Computed values

rev-vdW-DF2 run on VSe2, two-dimensional crystal finished: calculated band gap = 0.00 eV
rev-vdW-DF2 run on GaB5N4As2 in P3m1, at 4 GPa (remark: doubtful) finished: density of states within about 0.4 eV of the Fermi level = 0.107 states/eV per atom
MS2 run on alpha-Co finished: net moment = 1.72 μB per atom [observed: saturation moment per atom 1.72 μB (bulk)]
SevenNet-l3i5 (machine-learned potential) run on L12 Pt3Sn in Pm-3m finished: bulk modulus = 195 GPa
PBE+D3(BJ) run on Zn3Sb2 in Pn-3m finished: calculated band gap = 0.00 eV
PBEsol run on KI in Fm-3m finished: static permittivity = 5.5 [observed: static permittivity 4.94 (at 1 MHz)]
GW (G₀W₀@PBE) run on gamma-GaSe finished: calculated band gap = 1.75 eV [observed: band gap 2.1 eV (Photoluminescence)]
LDA (VWN) run on TiTaC2 in P4/mmm finished: density of states within about 0.2 eV of the Fermi level = 0.307 states/eV per atom, mean Fermi velocity = 6.753 10⁵ m/s
PBEsol run on ordered InP0.5Sb0.5 in R3m, at 8 GPa (remark: without LO-TO splitting) finished: top optical phonon = 337 cm⁻¹
MACE-MPA-0 (machine-learned potential) run on SiO2 in Pna2_1, uniaxial strain ∥ [001]: +1.6%, transverse dimensions constant finished: energy relative to the unstrained cell = 0.803 meV/atom, uniaxial stress, positive in tension = 1.019 GPa
vdW-DF-C09 run on Mo3Ir in Pm-3n (remark: doubtful: it includes the strain energy of another functional's geometry) finished: energy of formation = -0.09 eV per atom
r2SCAN run on Ti2S3O in Amm2 finished: calculated band gap = 0.00 eV
SevenNet-l3i5 (machine-learned potential) run on LaZn2B in P6_222 finished: shear modulus (Hill average) = 7.23 GPa, Young's modulus (Hill average) = 20.93 GPa, elastic constant C11 = 90.42 GPa, elastic constant C12 = 87.16 GPa, elastic constant C13 = 37.57 GPa, elastic constant C33 = 103.4 GPa
PBE run on Ba2ZrPbO6 in P4/mmm (remark: doubtful) finished: hole mass (harmonic mean over directions) = 1.196 m_e
PET-OMat-S (machine-learned potential) run on Ni2CuSn in Fm-3m finished: volume = 13.3 Å³ per atom [observed: volume 13.05 Å³/atom (diffraction)]
PBEsol run on TaNb3WC5 in R3m finished: energy of formation = -0.49 eV per atom
GFN1-xTB (tight binding) run on ordered W0.5Mo0.5Se2 in C2/m, -4.5% [010] uniaxial strain finished: volume = 18.7 Å³ per atom
PBE run on BaSi2 in I4/mmm finished: volume = 24.1 Å³ per atom [observed: BaSi2 (P-3m1): volume 25.20 Å³/atom (diffraction)]
r²SCAN+rVV10 run on ordered In0.75Ga0.25P0.75Sb0.25 in Pm (remark: doubtful: it includes the strain energy of another functional's geometry) finished: energy of formation = -0.27 eV per atom
GW (G₀W₀@PBE) run on B2AsSb in P-4m2, ε_biax = +1% in the (001) plane finished: calculated smallest direct gap = 1.330 eV
r2SCAN run on bct Sn in I4/mmm finished: volume = 27.2 Å³ per atom [observed: volume 29.51 Å³/atom (diffraction)]
PBEsol run on YScAlN3 in P3m1 finished: shear modulus (Hill average) = 122.8 GPa, Young's modulus (Hill average) = 306.5 GPa, elastic constant C11 = 372.0 GPa, elastic constant C12 = 131.2 GPa, elastic constant C13 = 97.93 GPa
SevenNet-l3i5 (machine-learned potential) run on Ba3Pb2 in P4_32_12 finished: volume = 43.4 Å³ per atom
WC run on CuS in P4_2/mmc, -1.6% [100] uniaxial strain finished: density of states within about 0.2 eV of the Fermi level = 0.376 states/eV per atom, mean Fermi velocity = 6.427 10⁵ m/s
HSE06@PBE run on ordered Ge1.5Si1.5N4 in Pm, ε_biax = -2% in the (010) plane finished: calculated smallest direct gap = 5.239 eV
optB88-vdW run on YScInN3 in P-3m1, P-3m1 order with 33% unlike pairs (remark: doubtful: it includes the strain energy of another functional's geometry) finished: energy of formation = -1.34 eV per atom
HSE06@PBE run on HfGeO4 in Cmmm, uniaxial strain ∥ [010]: +1.5%, transverse dimensions constant finished: calculated smallest direct gap = 3.203 eV
PET-OMat-S (machine-learned potential) run on ordered W0.5Mo0.5GeSi in P4mm finished: energy of formation = -0.19 eV per atom
PBE run on Nb in Im-3m, -0.75% biaxial strain in the (001) plane finished: volume = 18.0 Å³ per atom [observed: unstrained Nb (Im-3m): volume 18.56 Å³/atom (diffraction)]
EAM (force field) run on W4Mo3 in Fmm2, ε_biax = -1.5% in the (001) plane finished: energy relative to the unstrained cell = 12.06 meV/atom, mean in-plane stress, positive in tension = -8.369 GPa
r²SCAN+D3(BJ) run on GaB3N3P in Pmm2 finished: density = 3.101 g/cm³, mean distance to the nearest neighbour = 1.546 Å, lattice constant a = 2.801 Å, lattice constant b = 6.640 Å, lattice constant c = 5.042 Å, mean distance from the Ga site to its 3 nearest neighbours = 1.805 Å
r2SCAN run on cubic MoF6 in Im-3m (remark: doubtful) finished: hole mass (harmonic mean over directions) = 7.688 m_e